Calculated properties

tetragonal TiNb4MoGa2 (No. 115)
functional: r2SCAN
volume per atom: 16.6 Å^3/atom

trigonal AlSi3C3N (No. 156)
functional: HSE06
volume per atom: 10.3 Å^3/atom

CdIn2SnP4 (I-4)
functional: HSE06+D3
volume per atom: 24.6 Å^3/atom

orthorhombic TlGaAl2As4 (No. 31)
functional: r2SCAN+rVV10
volume per atom: 24.2 Å^3/atom

GeSb3Se6 (R3)
functional: vdW-DF3-opt2
volume per atom: 27.9 Å^3/atom

cubic lithium chromium oxide (No. 227)
functional: r2SCAN+U
volume per atom: 8.7 Å^3/atom
experiment: LiCrO2 (R-3m): volume 8.76 Å³/atom (diffraction)

triclinic NiTiSi2O7 (No. 1)
functional: r2SCAN+U
volume per atom: 10.8 Å^3/atom

cubic PdIn (No. 198)
functional: r2SCAN+rVV10
volume per atom: 17.6 Å^3/atom

rhombohedral Y2Ir3Cu (No. 166)
functional: r2SCAN
volume per atom: 17.4 Å^3/atom

triclinic NiV3O8 (No. 1)
functional: r2SCAN+U
volume per atom: 11.4 Å^3/atom

cubic BeCo2O4 (No. 227)
functional: r2SCAN
volume per atom: 8.1 Å^3/atom

cubic platinum(II,IV) oxide (No. 223)
functional: r2SCAN
volume per atom: 12.6 Å^3/atom